DFT results

* copper disulfide (CuS$_2$) (space group P$\bar{4}$2$_1$m, no. 113): rev-vdW-DF2 average volume per atom 18.1 Å^3/atom [lab value: CuS2 (P21): volume 15.50 Å³/atom (293 K, diffraction)]
* NdPdSb$_2$ (space group P4/nmm, no. 129): r2SCAN, from the Fermi surface mean free-carrier plasma frequency ω$_{pl}$ 3.83 eV
* (10$\bar{1}$0)-oriented N$_4$NbTi$_3$ surface (space group P6$_3$/mmc, no. 194): r2SCAN meta-GGA surface energy γ 1.99 J m-2
* GeNiO$_3$ (space group P2$_1$/c, no. 14), compare: mixture: RPBE volume calculated with the RPBE functional 11.98 Å^3/atom, formation energy computed using the RPBE functional -1.081 eV/atom, maximum local magnetic moment (RPBE) 1.59 μB
* (201)-oriented MgP$_2$ surface (space group Pna2$_1$, no. 33): r2SCAN meta-GGA surface energy γ 0.72 J m-2
* Li$_3$Ni$_3$O$_7$Ta (space group R3, no. 146): r2SCAN+U average volume per atom 9.1 Å^3/atom
* PtTe (space group R-3m), spin-orbit: if heavy: the Boltzmann equation for a metal (on r2SCAN's electron-phonon coupling, with PBEsol's spin-orbit correction) r2SCAN electron-phonon resistivity at 300 K, SOC-corrected where applicable 15.40 μΩ cm, phonon-limited resistivity along the most conductive direction at 300 K 12.39 μΩ cm, electrical resistivity anisotropy ratio (max/min) 2.41, r2SCAN electron mean free path at 300 K, including any spin-orbit correction 8.8 nm, Drude relaxation time at 300 K (r2SCAN, with any spin-orbit correction) 10.8 fs, electrical resistivity of a square nanowire 8 nm wide at 300 K (r2SCAN, with any SOC correction) 24.9 μΩ cm
* (11$\bar{2}$0)-oriented Ag$_3$Au$_2$Rb surface (space group P6/mmm, no. 191): r2SCAN meta-GGA surface energy γ 0.69 J m-2